Simulation summary

Formula & Symmetry & Method & Calculated band gap [eV] & expt. \\
\hline
Ca2NI & R-3m & r²SCAN+rVV10 & 2.7 & - \\
spinel zinc gallium oxide & Fd-3m & r²SCAN & 3.2 & - \\
GeP$_4$SiZn$_2$ & I-4 & r²SCAN+rVV10 & 1.4 & - \\
O$_2$Sc$_2$Se & P6$_3$/mmc & HSE & 2.2 & - \\
BiCsO$_2$ & C2/c & HSE & 3.4 & - \\
LaRhGe2 & Cmcm & r²SCAN+rVV10 & 0.0 & - \\
Cd$_2$SSe$_2$Zn & Cmc2$_1$ & r²SCAN+rVV10 & 1.4 & - \\
V3Zn & Cmmm & r²SCAN & 0.0 & - \\
LaAsTe & Pnma & r²SCANh & 0.5 & - \\
La$_2$Te$_5$ & Cmcm & HSE & 0.0 & - \\
ZnInAsS & R3m & GW (G0W0 from HSE06) & 1.4 & - \\
β-MgMoO4 & C2/m & HSE & 5.2 & band gap 4.97 eV (single crystal, optical absorption edge) \\
AuO$_6$Sc$_3$ & P-1 & HSE & 3.5 & - \\
La3AlO6 & Cmc21 & evGW0 & 7.3 & - \\
Ga$_4$In$_2$O$_9$ & P-1 & G0W0 with spin-orbit coupling & 4.2 & - \\
Fe$_{15}$Re & Pm-3m & r²SCAN & 0.0 & - \\
Pd3Pb2Te2 & Pmmn & r²SCAN+rVV10 & 0.0 & - \\
W & Im-3m & r²SCAN & 0.0 & band gap 0 eV (a metal, no gap) \\
InGeSe & R-3m & HSE & 0.7 & - \\
AsIZn$_2$ & I-42d & HSE & 2.2 & - \\
spinel cadmium indium oxide & - & HSE & 2.5 & - \\
Mg$_3$STe$_2$ & P3m1 & HSE & 2.6 & - \\
trithorium tetranitride (Th$_3$N$_4$) & R-3m & HSE & 2.4 & band gap 1.7 eV \\
silver aluminium oxide (AgAlO$_2$) & P6$_3$/mmc & HSE & 2.8 & AgAlO2 (β, cristobalite type): band gap 2.83 eV \\